First-principles data

CaZr₂Ru₂ [I4/mmm] was studied in PBEsol, where its V/N equals 21.4 Å³ per atom.
LiBa2NbO6 [Fm-3m] was studied in PBEsol, where its polycrystalline longitudinal sound velocity equals 4.687 km s⁻¹, its polycrystalline shear wave velocity equals 2.294 km s⁻¹ and its θD from elastic constants equals 321.9 K.
Mg₂ScWS₃O₃ [P1] was studied in r2SCAN, where its lattice parameter along the a axis equals 5.670 Å, its lattice constant b equals 5.760 Å, its cell parameter along the c axis equals 6.126 Å, its ρ equals 4.434 g/cm3 and its average nearest-neighbor distance equals 2.082 Å.
Within r2SCAN, KNbO₃ [R3̄] is found to have a V/N of 15.2 Å³ per atom. As measured, KNbO3 (P4mm) has a volume of 12.98 Å³/atom (diffraction).